Calculated properties

Na3BiSe3 (space group P213), at 2 GPa
functional: hybrid DFT (HSE06)
computed energy gap: 2.41 eV

ordered Ge0.25Si0.75O2 (space group P2/m, #10), uniaxial strain ε = -0.8% along [100]
functional: DFT-PBE
computed energy gap: 3.70 eV

LaBiAl2O6 (space group P42/mcm, #132)
functional: DFT-PBEsol
computed energy gap: 2.85 eV

ordered Cd0.8Hg0.2S0.4Te0.6 (space group Cm, #8), (100) in-plane biaxial strain of +2%, no out-of-plane cell relaxation
functional: DFT-PBE
remark: doubtful: the gap is so narrow that the bands may be crossed or inverted
computed energy gap: 0.10 eV

ZrSn3Se8 (space group P-3m1), -0.75% biaxial strain in the (0001) plane
functional: PBE0@PBE
computed energy gap: 1.61 eV

Ti2Mo3Ni (space group P3m1, #156), P = 10 GPa
functional: LAK
computed energy gap: 0.00 eV

GaAl5PAs5 (space group Cm, #8)
functional: DFT (LDA)
computed energy gap: 1.30 eV

cubic perovskite RbZnF3 (space group Pm-3m)
functional: GW (G₀W₀@LDA)
computed energy gap: 7.59 eV

ZrCo2NiGe4 (space group Pm, #6)
functional: RPBE
computed energy gap: 0.00 eV

Co4GeSi3 (space group R3), +0.75% shear strain between [0001] and [11-20]
functional: DFT-PBEsol
computed energy gap: 0.00 eV

VSnO4 (space group Cmmm, #65), P = 3 GPa
functional: DFT-PBEsol
computed energy gap: 0.00 eV

InAlO3 (space group P63/mmc)
functional: DFT-PBEsol
computed energy gap: 2.27 eV

CdZnS2 (space group P3m1), on the lattice of CdZnSe2
functional: TPSS
computed energy gap: 1.32 eV

YSbTe4 (space group P-6m2, #187), P = 4.5 GPa
functional: DFT (r2SCAN)
computed energy gap: 0.00 eV

Cs2NaAuCl6 (space group I4/mmm, #139), P = 6 GPa
functional: revPBE
computed energy gap: 0.48 eV

ordered Ta5Ge1.5Si1.5 (space group Fmm2, #42), uniaxial strain ε = +0.8% along [100]
functional: DFT-PBE
computed energy gap: 0.00 eV

ordered Cd0.25Zn0.75S (space group Amm2, #38)
functional: HSE06@PBE
computed energy gap: 2.64 eV
lab value: Cd0.25Zn0.75S (alloy, P63mc): band gap 3.2 eV (film, optical absorption)

Y2InGaO6 (space group P-6m2), +2% uniaxial strain along [11-20], other dimensions held
functional: DFT-PBEsol
computed energy gap: 2.23 eV

Hf2TiS6, sheet
functional: GLLB-SC
computed energy gap: 1.33 eV

Al3P2As (space group I-4m2, #119)
functional: GW (G₀W₀@PBE)
computed energy gap: 2.19 eV

CaHgCl3 (space group R3c, #161)
functional: PBE+D3(BJ)
computed energy gap: 0.00 eV

corundum-type Ga2O3, +1.5% (0001) biaxial strain
functional: HSE06@PBE
computed energy gap: 4.12 eV
lab value: unstrained Ga2O3 (α, corundum, R-3c): band gap 5.1 eV

YGaAlN3 (space group Imm2, #44), +2.4% (001) biaxial strain
functional: DFT (r2SCAN)
computed energy gap: 1.90 eV

K4PbCTe (space group R3m)
functional: HSEsol
computed energy gap: 1.85 eV

ordered Sn0.1Ge0.9 (space group Cm, #8)
functional: GFN1-xTB (tight binding)
computed energy gap: 0.00 eV
lab value: Sn0.1Ge0.9 (alloy, Fd-3m): smallest direct gap 0.53 eV (film, 59 nm, 82 K, photovoltage spectroscopy)

3R-ScCuO2, uniaxial strain ε = +2.4% along [0001]
functional: MS2
computed energy gap: 2.18 eV
lab value: unstrained ScCuO2 (3-layer polytype, R-3m): optical gap 3.88 eV (powder, UV-vis absorption spectra)

Zn3S2Se (space group Imm2), -3% biaxial strain in the (010) plane, other dimensions held
functional: PBE0@PBE
computed energy gap: 3.85 eV

LiTaS3 (space group R3c, #161)
functional: PBE0@PBE
computed energy gap: 2.36 eV

PbCd2F6 (space group I4/mmm, #139), +3% (001) biaxial strain
functional: HSE06@PBE
computed energy gap: 3.80 eV

NbWCP (space group Pmma, #51)
functional: DFT-PBE
computed energy gap: 0.00 eV

ordered Ge0.25Si0.75 (space group P-4m2, #115), +2% (100) biaxial strain
functional: GW (G₀W₀@PBE)
computed energy gap: 0.71 eV

In3P2As (space group P3m1, #156)
functional: hybrid DFT (HSE06)
computed energy gap: 0.80 eV